Compound; Space group; Case; observed; Functional; V/N [Å³ per atom]
Zn15SiSe6S10; R3m; -; -; r2SCAN+rVV10; 21
Hg2Sc3Hf3SnN5; P3m1; spin polarisation off; -; r2SCAN meta-GGA; 15
Ga13BiAs12; R3; -; -; r2SCAN meta-GGA; 23
ZnPtO2; Pmmm; -; -; r2SCAN meta-GGA; 12
La2Ir2Al; C2/c; -; -; r2SCAN meta-GGA; 22
yttrium pyrosilicate; Fd-3m; -; Y2Si2O7 (C2/m): volume 12.92 Å³/atom (280 K, diffraction); r2SCAN meta-GGA; 10
W2NiPt3; P2_1/m; -; -; r2SCAN meta-GGA; 14
Mo4O11; R-3m; -; Mo4O11 (Pna21): volume 15.03 Å³/atom (diffraction); r2SCAN+rVV10; 15